DFT results

When NaSrTeI (R3m) (cell parameters taken from NaCaTeI) is calculated with PBEsol0, the calculated E_gap is 3.8 eV.

We ran SCAN0 on Al2B3N5 (R3m) (at 20 GPa) and found that its calculated E_gap is 5.0 eV.

We ran DFT-LDA on BN (P-6m2) and found that its calculated E_gap is 4.2 eV. In the lab, BN (P-6m2) shows an optical gap of 6.04 eV (deep-UV cryogenic micro-photoluminescence of the exciton).

When TlAlPAs (Cm) (on the lattice of InAlPAs) is calculated with BLYP, the calculated E_gap is 0.4 eV.

When TiSi3O8 (P2/m) is calculated with HSE06 hybrid DFT, the calculated E_gap is 2.8 eV.

We ran HISS on NaAg3SiSe4 (P-43m) and found that its calculated E_gap is 1.9 eV.

We ran HISS+SOC on TaNO (C2/m) (-4.5% [001] uniaxial strain) and found that its calculated E_gap is 4.1 eV. Measurements on unstrained TaNO (C2/m) find a band gap of 2.03 eV (powder, optical).

We ran HSE06 hybrid DFT on Y4Ga2Al (R-3m) (cell parameters taken from Ca4Ga2Al) and found that its calculated E_gap is 0.0 eV.

We ran HSE06 hybrid DFT on Al3Ga2PAs4 (Imm2) (P = 1 GPa) and found that its calculated E_gap is 2.0 eV.

We ran HSE06 hybrid DFT on MgZn3O4 (P3m1) (+2.25% [0001] uniaxial strain) and found that its calculated E_gap is 2.9 eV. Experiment gives MgZn3O4 (alloy, P63mc) a band gap of 3.83 eV (film, optical absorption).

When β-TeO3 is calculated with r2SCAN meta-GGA (remark: doubtful: two programs disagree under PBEsol), the calculated E_gap is 1.9 eV. As measured, TeO3 (R-3c) has an optical gap of 3.1 eV (at an unstated temperature, by diffuse reflectance).

We ran PBE0-1/3 on SiBr4 (I-43m) and found that its calculated E_gap is 7.0 eV.